First-principles data

Compound, Space group, Case, Theory, Remark, Result, expt.
hexagonal Li3As, P6_3/mmc, on the lattice of Li3P, DFT (r2SCAN), -, electron effective mass 0.28 electron masses, -
trigonal ordered ZnS0.5Te0.5, P3m1, "+3% biaxial strain in the (0001) plane, other dimensions held", SCAN, -, "energy relative to the unstrained cell 20.15 meV/atom; mean in-plane stress, positive in tension 4.135 GPa", -
rock-salt YS, Fm-3m, "+2% uniaxial strain along [110], other dimensions held", DFT (r2SCAN), -, "density of states within about 0.2 eV of the Fermi level 0.451 states/eV per atom; mean Fermi velocity 8.747 10⁵ m/s; Drude plasma energy (mean over directions) 6.761 eV; resistivity times mean free path, ρλ (mean over directions) 10.23 10⁻¹⁶ Ω m²; energy relative to the unstrained cell 3.938 meV/atom; uniaxial stress, positive in tension 2.968 GPa", -
high-pressure rhombohedral KO3Cl, -, -, DFT (r2SCAN), -, volume 15.9 Å³ per atom, KO3Cl (P21/m): volume 17.05 Å³/atom (diffraction)
B1 BaS, -, "+1% biaxial strain in the (001) plane, other dimensions held", r2SCAN+D3(BJ), -, "hole mass (harmonic mean over directions) 0.600 m_e; energy relative to the unstrained cell 1.961 meV/atom; mean in-plane stress, positive in tension 1.141 GPa", -
tetragonal Al2ScN3, I-4m2, on the lattice of GaAl2N3, DFT (r2SCAN), -, theoretical smallest direct gap 2.906 eV, -
cubic Al3Sc, Pm-3m, on the lattice of RhAl3, PW91, -, bulk modulus 161 GPa, "unstrained Al3Sc (L12 ordered cubic, Pm-3m): bulk modulus 91.5 GPa (298 K)"
4H-Ge, P6_3/mmc, started as P63/mmc, DFT-PBEsol, without LO-TO splitting, highest zone-center phonon 283 cm⁻¹, "Ge (Fd-3m): highest zone-centre phonon 300 cm⁻¹ (at room temperature, by Raman spectroscopy, on intrinsic Ge)"
Ag, Fm-3m, +4.5% shear strain between [001] and [110], PBE+SOC, -, density of states within about 0.2 eV of the Fermi level 0.265 states/eV per atom; mean Fermi velocity 14.20 10⁵ m/s; shear stress 1.732 GPa, -
rhombohedral CdCN2, R-3m, at 5 GPa, DFT-PBEsol, -, lowest optical phonon at the zone centre (negative if imaginary) 219.7 cm⁻¹; mean lattice thermal conductivity at 300 K 9.005 W/(m K); lattice thermal conductivity across the c axis at 300 K 8.380 W/(m K); mean lattice thermal conductivity at 300 K with a single isotope of each element 9.099 W/(m K), -
trigonal CuAgIrRu, P3m1, -, DFT-PBEsol, without LO-TO splitting, highest zone-center phonon 259 cm⁻¹, -
tetragonal ordered Ga0.5Al0.5Sb, P-4m2, -, DFT-PBEsol, -, hole mass (harmonic mean over directions) 0.092 m_e; shear modulus (Hill average) 30.10 GPa; Young's modulus (Hill average) 75.95 GPa; elastic constant C11 98.89 GPa; elastic constant C12 21.55 GPa, -
tetragonal PbCa, P4/mmm, -, PET-OMAD-S (machine-learned potential), -, volume 28.6 Å³ per atom, -
cubic Pb3BaSe4, Pm-3m, -, DFT-PBE, -, transverse speed of sound in a polycrystal 1.814 km/s; elastic Debye temperature 189.6 K, -
ceria (CeO2), Fm-3m, +1% biaxial strain in the (001) plane, SevenNet-0 (machine-learned potential), -, volume 13.8 Å³ per atom, "unstrained CeO2 (Fm-3m): volume 13.18 Å³/atom (298 K, diffraction)"
hcp Tl, -, -, DFT-PBEsol, -, bulk modulus 37 GPa, bulk modulus 35.9 GPa (300 K)